## δ-NbNi₃, -3% uniaxial strain along [100]
r²SCAN results
lattice constant a: 4.089 Å
lattice constant b: 5.099 Å
lattice constant c: 4.564 Å
density: 9.389 g/cm³
mean distance to the nearest neighbour: 2.514 Å
shortest distance from Ni to its first shell of neighbours: 2.498 Å
lab value: NbNi3 (Pmmn): a = 4.26, b = 5.116, c = 4.565 Å (diffraction, on the paper's own axes)

## MoAsP (space group Pca2₁, no. 29), -1% biaxial strain in the (001) plane
r²SCAN results
lattice constant a: 11.35 Å
lattice constant b: 6.416 Å
lattice constant c: 5.180 Å
density: 7.110 g/cm³
mean distance to the nearest neighbour: 2.341 Å
shortest distance from P to its first shell of neighbours: 2.190 Å